Simulation summary

| crystal | symmetry | system | functional | remark | result | expt. |
|---|---|---|---|---|---|---|
| Bi2SeTe2 | R3m | neutral tellurium-on-selenium antisite defect (Te_Se), 35-atom simulation cell, with respect to the elemental phases | PET-OMat-S (machine-learned potential) | doubtful: it includes the strain energy of another functional's geometry | defect formation energy 0.35 eV | - |
| MoFeGa2Ge2 | P-4m2 | - | LDA | - | cell length a 3.971 Å; c-axis lattice parameter 5.776 Å; density ρ 7.958 g/cc; mean nearest-neighbour (NN) spacing 2.496 Å; mean nearest-neighbour (NN) distance of molybdenum for a coordination number of 12 2.658 Å | - |
| Cu3Al intermetallic | P4/mmm | neutral vacant aluminum site (Va_Al), Al-rich limit, 32-atom supercell | PET-OMat-S (machine-learned potential) | - | defect formation energy 1.69 eV | - |
| Ga3PAs2 | P63mc | (10-10) surface, 6.8 Å film | PBEsol | - | surface energy γ 0.62 J/m² | - |
| ScNbC2 | R-3m | neutral Sc vacancy, under +1% of biaxial strain in the (0001) plane ({111} on the underlying cubic axes), 28-atom cell, from the pure elements | PET-MAD-S 1.6 (machine-learned potential) | - | defect formation energy 7.76 eV | - |
| (10-10) wurtzite AlN surface | P63mc | film thickness 13.5 Å | HSE06@PBE | - | conduction band minimum below the vacuum level 2.58 eV | AlN (wurtzite, P63mc): electron affinity = 1.9 eV (298 K) |
| (010) wurtzite-derived N2SiZn surface | - | film thickness 9.5 Å | PBE | - | surface energy γ 1.92 J/m² | - |
| CuSn3O4 | P4mm | Bi substituting for Cu, 1 in 4 | LDA | - | ΔE_sub -1.11 eV | - |
| ordered In2.5Ga0.5As2N | P1 | - | PBE | - | mean nearest-neighbour (NN) distance of nitrogen for a coordination number of 4 2.207 Å | - |
| ordered SrHf0.5Ti0.5O3 | I4/m | - | PBE | doubtful | CBM effective mass 0.77 m₀ | - |
| 2H-WTe2 | P63/mmc | sheet, 4 layers | rev-vdW-DF2 | - | E_vac − E_VBM 4.84 eV | - |
| Ba2ZrSnO6 (barium zirconium tin oxide) | P4/mmm | neutral vacant oxygen site (Va_O) (next to 2 Zr), 30-atom simulation cell, with respect to the elemental phases | AM05 | doubtful: it includes the strain energy of another functional's geometry | defect formation energy 6.41 eV | - |
| (010) ordered Sc0.5In0.5N surface | Pmmn | film thickness 9.2 Å | PBE | - | conduction band minimum below the vacuum level 2.89 eV | - |
| full-Heusler AlCo2Fe | - | - | PBEsol | - | mean magnitude of the group velocity on the Fermi surface 5.891 10⁵ m/s; largest local spin magnetic moment μ_spin 2.683 μB | CoFe0.5Al0.5 (Pm-3m): ordered moment = 2.68 μB (film, 10 nm, for Fe, 300 K, XMCD sum rules) |
| CHfN2Ti2 | Imm2 | neutral vacant nitrogen site (Va_N) (site 2 of 2), 30-atom simulation cell, with respect to the elemental phases | r2SCAN | - | defect formation energy 3.01 eV | - |
| gray tin (Sn) | - | - | GFN1-xTB (tight binding) | - | cell volume per atom 34.4 A^3/atom | volume = 34.19 Å³/atom (diffraction) |
| ordered Hf0.75Zr0.25C | Cmmm | neutral vacant carbon site (Va_C) (next to 4 Hf and 2 Zr), 32-atom simulation cell, with respect to the elemental phases | optB88-vdW | doubtful: it includes the strain energy of another functional's geometry | defect formation energy 1.58 eV | - |
| TiSn2S2Se4 | P3m1 | - | vdW-DF2 | - | calculated electronic gap between occupied and empty levels 0.000 eV | - |
| (001) rock-salt CNb surface | Fm-3m | film thickness 4.5 Å | PBE | - | work function Φ 3.38 eV | CNb (Fm-3m): work function = 3.8 eV |
| (010) C49 Ge2Hf surface | - | film thickness 7.4 Å | PBE | - | calculated Eg 0.00 eV | bulk Ge2Hf (Cmcm): band gap = 0 eV (a metal, no gap) |
| C6Si5Sn | P3m1 | gallium on the silicon site (Ga_Si) (site 1 of 5), substituted fraction x = 1/15 | PBE+D3(BJ) | doubtful: it includes the strain energy of another functional's geometry | ΔE_sub 2.19 eV | - |
| Ti3Pb intermetallic | P63/mmc | magnesium on the lead site (Mg_Pb), 25% Mg-doped, under +1.2% (0001) epitaxial strain | PBE | - | density of states within about 0.4 eV of the Fermi energy 1.242 states/eV per atom | - |
| Ti6NbMoCo16 intermetallic | I-42m | - | SevenNet-l3i5 (machine-learned potential) | - | GH 68.69 GPa; aggregate Young's modulus Y (VRH) 184.6 GPa; frequency of the highest optical mode at Γ in the computed cell 350.5 cm^-1; E_mix (ref. Ti3NbCo8 and Ti3MoCo8, both P-4m2) 2.439 meV atom⁻¹ | - |
| (010) AsGaIn2Sb2 surface | Imm2 | film thickness 13.5 Å | revPBE+D3 | doubtful: the gap is so narrow that the bands may be crossed or inverted | calculated smallest valence-to-conduction band gap at the same k-point 0.017 eV | - |